Relaxed structures from a DFT study of interstitial Pd in HfZrO4 (Cmmm)

They can include metastable forms and reference structures, such as a clean host or a free molecule. Learned potentials proposed many of the starting structures, and made any amorphous part.

A periodic cell (Hf12O48PdZr12, charge +1, atomic moments summing to 1 μB), relaxed in r2SCAN with forces of up to 0.11 eV/Å left:
73
Lattice="6.855 -6.8707 0 -6.855 -6.8707 0 0 0 -9.7154" pbc="T T T"
Hf -3.411 -10.321 -9.701
O -1.327 -10.31 -9.688
O -4.801 -6.889 -9.711
O 4.754 -6.871 -9.681
Hf 6.832 -6.891 -9.698
Hf -3.398 -3.433 -9.703
O -1.319 -3.436 -9.699
O 1.367 -3.434 -9.709
O 0.018 -12.421 -8.1
Zr 0.065 -10.312 -8.096
O -3.419 -8.989 -8.099
O 3.414 -8.991 -8.086
O 0.011 -8.204 -8.109
Zr -3.431 -6.871 -8.103
Zr 3.36 -6.883 -8.097
O -0.003 -5.565 -8.118
O -3.428 -4.759 -8.076
O 3.407 -4.774 -8.094
Zr 0.002 -3.454 -8.09
O -0.011 -1.335 -8.095
Hf -3.407 -10.303 -6.496
O -1.329 -10.324 -6.513
O -4.798 -6.89 -6.484
O -2.111 -6.888 -6.495
Hf -0.032 -6.891 -6.492
O 4.752 -6.884 -6.505
Hf 6.836 -6.874 -6.493
Hf -3.407 -3.436 -6.466
O -1.331 -3.405 -6.47
O 1.372 -3.435 -6.483
O 1.357 -10.283 -6.436
O 2.061 -6.906 -6.441
O -0.067 -12.425 -4.885
Zr -0.06 -10.317 -4.881
O -0.164 -8.16 -4.865
Zr -3.473 -6.925 -4.887
Zr 3.477 -6.837 -4.888
O -0.033 -5.51 -4.925
O -3.376 -4.805 -4.899
O 3.482 -4.757 -4.883
Zr 0.057 -3.391 -4.88
O -3.414 -9.006 -4.846
O 3.455 -9.015 -4.789
O -0.006 -1.312 -4.85
Hf -0.157 -6.659 -3.263
Hf -0.011 -13.711 -3.247
O 1.365 -10.623 -3.241
O -1.339 -10.312 -3.232
Pd 1.712 -8.597 -3.239
O -4.8 -6.869 -3.246
O 4.764 -6.882 -3.246
O -2.153 -6.782 -3.233
O 2.06 -6.571 -3.237
Hf -3.273 -3.664 -3.216
O -1.276 -3.541 -3.246
O 1.37 -3.455 -3.233
Hf 3.436 -3.483 -3.233
O -0.03 -8.178 -1.689
O -0.057 -12.437 -1.595
Zr -0.052 -10.357 -1.591
O -3.424 -9.012 -1.629
O 3.588 -9.034 -1.614
Zr -3.487 -6.933 -1.599
Zr 3.485 -6.878 -1.599
O -0.054 -5.518 -1.579
O -3.398 -4.813 -1.554
O 3.492 -4.769 -1.594
Zr 0.043 -3.398 -1.591
O -0.015 -1.317 -1.633
O 1.363 -10.288 -0.038
O -2.1 -6.919 -0.009
Hf -0.023 -6.888 -0.012
O 2.069 -6.911 -0.042

A periodic cell (Hf12O48PdZr12, charge -1, atomic moments summing to 0.8 μB), relaxed in r2SCAN:
73
Lattice="6.855 -6.8707 0 -6.855 -6.8707 0 0 0 -9.7154" pbc="T T T"
O 1.324 -10.282 -9.703
Hf 3.412 -10.291 -9.713
Hf -6.832 -6.886 -9.714
O -4.747 -6.894 -9.705
Hf 0.029 -6.881 -9.708
O 2.094 -6.854 -9.688
O 1.342 -3.449 -9.683
Hf 3.405 -3.422 -9.71
O 0.014 -12.413 -8.126
Zr -0.03 -10.317 -8.102
O -3.43 -8.969 -8.087
O 3.428 -8.981 -8.085
O 0.005 -8.208 -8.088
Zr -3.394 -6.859 -8.102
Zr 3.464 -6.867 -8.091
O -0.025 -5.56 -8.104
O -3.441 -4.764 -8.126
O 3.459 -4.744 -8.104
Zr -0.032 -3.437 -8.091
O 0.005 -1.322 -8.084
O 1.308 -10.387 -6.516
O -1.359 -10.302 -6.465
O -2.065 -6.874 -6.466
Hf 0.015 -6.877 -6.485
Hf -6.823 -6.838 -6.488
O -4.731 -6.791 -6.513
O 2.082 -6.821 -6.521
O 4.802 -6.82 -6.507
Hf -3.457 -3.466 -6.487
O -1.371 -3.486 -6.51
O 1.348 -3.481 -6.517
Hf 3.415 -3.428 -6.484
O 3.086 -9.01 -4.97
O 0.329 -1.293 -4.963
O 0.006 -12.406 -4.858
Zr 0.01 -10.294 -4.868
O -3.429 -8.977 -4.856
O 0.009 -8.197 -4.857
Zr -3.431 -6.88 -4.865
Zr 3.392 -6.833 -4.874
O 0.031 -5.574 -4.87
O -3.422 -4.767 -4.858
O 3.395 -4.73 -4.869
Zr 0.031 -3.474 -4.872
Pd 5.141 -8.58 -3.993
O -1.351 -10.304 -3.241
O 1.315 -10.348 -3.221
Hf 3.376 -10.347 -3.223
O -2.07 -6.871 -3.24
Hf 0.003 -6.86 -3.232
O 2.079 -6.88 -3.229
Hf -6.795 -6.82 -3.222
O -4.736 -6.825 -3.221
O 1.354 -3.426 -3.232
Hf 3.43 -3.445 -3.232
O 4.778 -6.538 -3.122
O -1.342 -3.76 -3.114
O 0.059 -12.409 -1.583
Zr -0.015 -10.306 -1.61
O -3.427 -8.974 -1.625
O 3.358 -8.982 -1.583
O 0.003 -8.2 -1.624
Zr -3.404 -6.866 -1.608
Zr 3.414 -6.858 -1.612
O 0.072 -5.577 -1.589
O -3.481 -4.765 -1.585
O 3.36 -4.73 -1.59
Zr 0.026 -3.446 -1.611
O 0.07 -1.323 -1.588
O -1.368 -10.304 -0.012
O -2.053 -6.869 -0.011
O 4.792 -6.884 -0.014
O -1.358 -3.42 -0.014
